First-principles data

Compound	Space group	Case	Method	Result	experimental value
In3Al2P2As3	R3m	-1% biaxial strain in the (0001) plane	B3LYP	calculated minimum vertical band gap 1.240 eV; strain energy 2.257 meV atom⁻¹; average in-plane normal stress (+ tensile, − compressive) -1.415 GPa	-
ZnAl2Te4	P-42m	-	PBEsol	calculated minimum vertical band gap 1.470 eV	-
RbSrSbCl6	P312	-	r2SCAN0	calculated minimum vertical band gap 5.371 eV	-
Ga5As3Se3	Pmm2	-	PBEsol	calculated minimum vertical band gap 0.401 eV	Ga2.5As1.5Se1.5 (alloy, sphalerite, F-43m): band gap = 1.6 eV (conductivity and Hall vs temperature)
Ca2AuN	R3m	-	LAK	calculated minimum vertical band gap 1.170 eV	-
monoclinic HfO2	P21/c	+2% biaxial strain in the (010) plane	HSE06	calculated minimum vertical band gap 5.814 eV	unstrained HfO2 (monoclinic, P21/c): smallest direct gap = 5.61 eV (powder, 300 K, diffuse reflectance)
MgZn2O3	I-4m2	at 15 GPa	rMGGAC	calculated minimum vertical band gap 2.182 eV	MgZn2O3 (alloy, P63mc): band gap = 3.99 eV (film, optical transmission)
CaMg5Se6	C2/m	-1% biaxial strain in the (100) plane	PBEsol	calculated minimum vertical band gap 2.430 eV	-
MgCd2SSe2	P3m1	-	HSE06	calculated minimum vertical band gap 1.776 eV	-
ordered Mg0.6Zn0.4Se	R-3m	-	HSE06	calculated minimum vertical band gap 1.926 eV	-
ordered WSe0.5STe0.5	Cm	+1% uniaxial strain along [001], other dimensions held	HSE06	calculated minimum vertical band gap 0.947 eV	-
RbCsSc2S4	P-6m2	-	TPSS	calculated minimum vertical band gap 2.742 eV	-
Li3PTeSe3	Cm	-	optB88-vdW	calculated minimum vertical band gap 1.506 eV	-
KNa2As	Fm-3m	-	LDA	calculated minimum vertical band gap 0.659 eV	-
ordered ZnS0.4Se0.6	Imm2	+2.4% uniaxial strain along [010], other dimensions held	HSE06	calculated minimum vertical band gap 2.516 eV	ZnS0.4Se0.6 (alloy, F-43m): band gap = 2.83 eV (film, optical transmittance)
KTaF6	Fm-3m	-	DSH	calculated minimum vertical band gap 13.98 eV	-